{"compound": "RbK2As7", "space_group": "P-1", "method": "evGW0", "computed band gap Eg [eV]": 2.60}
{"compound": "GdYZr3N5", "space_group": "Cm", "method": "DFT-r2SCAN", "density [g/cm3]": 7.51, "formation energy with respect to competing phases [meV atom⁻¹]": 18, "cohesive energy [eV atom⁻¹]": 6.83, "total DOS at the Fermi energy [per eV per atom]": 0.25}
{"compound": "LiAcTe2", "space_group": "Fm-3m", "method": "DFT-PBE", "magnetic moment per atom [μ_B/atom]": 0.00}
{"compound": "Tl2MgO2", "space_group": "P-3m1", "method": "r2SCAN+rVV10", "density [g/cm3]": 9.38, "formation energy with respect to competing phases [meV atom⁻¹]": 102, "cohesive energy [eV atom⁻¹]": 3.96}
{"compound": "NaFeO2", "space_group": "I-42d", "experiment": "Na2Fe2O4 (phase not stated): formation enthalpy -1330.5 kJ/mol (298 K)", "method": "DFT-r2SCAN", "E_form [eV atom⁻¹]": -1.78}
{"compound": "Co2Mn3F10", "space_group": "C2/m", "method": "r2SCAN+U", "maximum local magnetic moment [Bohr magnetons]": 4.26, "saturation magnetization [T]": 0.56, "energy of the lowest non-ferromagnetic order relative to the ferromagnetic state [meV per magnetic atom]": -18}
{"compound": "Li2Al3B10", "space_group": "Cmmm", "method": "DFT-PBE", "shear modulus μ [GPa]": 116, "Young modulus [GPa]": 284}
{"compound": "Cu5O6", "space_group": "C2/m", "method": "r2SCAN+rVV10", "E_form [eV atom⁻¹]": -0.71}
{"compound": "NbTe2Cl6", "space_group": "C2/m", "method": "r2SCAN+rVV10", "E_form [eV atom⁻¹]": -1.16}
{"compound": "ZrAuZn", "space_group": "P6_3/mmc", "method": "DFT-r2SCAN", "E_form [eV atom⁻¹]": -0.53}
{"compound": "Ni2Al2Si", "space_group": "P-3m1", "method": "DFT (LDA)", "magnetic moment per atom [μ_B/atom]": 0.00}
{"compound": "CoFe2HfO6", "space_group": "R3", "method": "r2SCAN+U", "maximum local magnetic moment [Bohr magnetons]": 3.96, "saturation magnetization [T]": 0.75, "energy of the lowest non-ferromagnetic order relative to the ferromagnetic state [meV per magnetic atom]": -64}
{"compound": "LiZrRhPb", "space_group": "F-43m", "system": "temperature: 300, doping: 20", "method": "DFT-r2SCAN", "Nv*K* for electrons (n = 10²⁰ cm⁻³, T = 300 K)": 3.5, "thermoelectric power factor (PF) anisotropy ratio, best/worst axis, with electron doping optimized for the best axis (T = 300 K)": 1.0, "p-type Fermi surface complexity factor Nv*K* at 10²⁰ cm⁻³ and 300 K": 12.6, "p-type power factor anisotropy at 300 K (best-axis peak over worst-axis value at the same doping)": 1.0}
{"compound": "Cs2Cu3O4", "space_group": "R-3m", "method": "the learned potential PET-OMATPES", "ΔE_MLIP (lowest alternative structure found minus the crystal, both MLIP-relaxed only) [meV atom⁻¹]": -6}
{"compound": "Co2Nb4O13", "space_group": "C2/m", "system": "temperature: 1200", "method": "PET-MAD corrected by r2SCAN+U", "mean linear thermal expansion coefficient from 300 to 1200 K by molecular dynamics with a DFT-corrected potential [10⁻⁶/K]": 4.6, "α_max − α_min among the a, b and c axes (300 K to 1200 K, MD, DFT-corrected potential) [10⁻⁶/K]": 2.8, "magnitude of the average coefficient of linear thermal expansion between 300 and 1200 K [10⁻⁶/K]": 4.6}
{"compound": "LiLuSn", "space_group": "P6_3mc", "method": "DFT-r2SCAN", "volume [Å^3/atom]": 21.8}
{"compound": "CrFeP", "space_group": "Pnma", "experiment": "volume 11.55 Å³/atom (diffraction)", "method": "DFT-r2SCAN", "volume [Å^3/atom]": 11.4}
{"compound": "LiMg2InTe4", "space_group": "Pc", "method": "r2SCAN+rVV10", "magnetic moment per atom [μ_B/atom]": 0.00}
{"compound": "BaRuOsO6", "space_group": "P2/m", "method": "DFT-r2SCAN", "density [g/cm3]": 6.42, "formation energy with respect to competing phases [meV atom⁻¹]": 7, "cohesive energy [eV atom⁻¹]": 5.40}
{"compound": "Na2FeInO4", "space_group": "P2/m", "method": "DFT-r2SCAN", "volume [Å^3/atom]": 11.5}
{"compound": "Bi", "space_group": "P6/mmm", "method": "r2SCAN+rVV10", "E_form [eV atom⁻¹]": 0.10}
{"compound": "RbBrCl2", "space_group": "P6_222", "method": "DFT-r2SCAN", "density [g/cm3]": 1.60, "formation energy with respect to competing phases [meV atom⁻¹]": 102, "cohesive energy [eV atom⁻¹]": 2.28}
{"compound": "VCoGa8", "space_group": "P4/mmm", "method": "DFT-r2SCAN", "volume [Å^3/atom]": 17.4}
{"compound": "Cs2CoO3", "space_group": "Cmcm", "method": "DFT-r2SCAN", "maximum local magnetic moment [Bohr magnetons]": 2.75, "saturation magnetization [T]": 0.00, "energy of the lowest non-ferromagnetic order relative to the ferromagnetic state [meV per magnetic atom]": -361}
{"compound": "Mn2TaN4", "space_group": "Fd-3m", "method": "DFT-r2SCAN", "magnetic moment per atom [μ_B/atom]": 0.57}
{"compound": "Rb2HfO3", "space_group": "Cmc2_1", "method": "r2SCAN+rVV10", "magnetic moment per atom [μ_B/atom]": 0.00}
{"compound": "CuMnVO4", "space_group": "Cmcm", "method": "DFT-r2SCAN", "magnetic moment per atom [μ_B/atom]": 0.00}
{"compound": "CsSrF3", "space_group": "Pm-3m", "method": "DFT-PBE", "magnetic moment per atom [μ_B/atom]": 0.00}
{"compound": "BiCuOSe", "space_group": "P4/nmm", "experiment": "band gap 0.82 eV (powder, infrared diffuse reflectance)", "method": "DFT-HSE06", "computed band gap Eg [eV]": 1.19}
{"compound": "TaMnNi2", "space_group": "I-4m2", "system": "transition: Curie", "method": "PBE force theorem", "Curie–Weiss temperature from the magnetic force theorem [K]": 755, "force-theorem magnon bandwidth [meV]": 175, "coefficient D of the long-wavelength magnon dispersion ħω ≈ Dq² from the force theorem [meV Å²]": 392}
{"compound": "CsRb2(BF4)F2", "space_group": "Cm", "method": "DFT-r2SCAN", "magnetic moment per atom [μ_B/atom]": 0.00}
{"compound": "CsLiS", "space_group": "P6_3/mmc", "method": "r2SCANh", "computed smallest direct gap [eV]": 3.33, "density [g/cm3]": 3.44, "formation energy with respect to competing phases [meV atom⁻¹]": 61}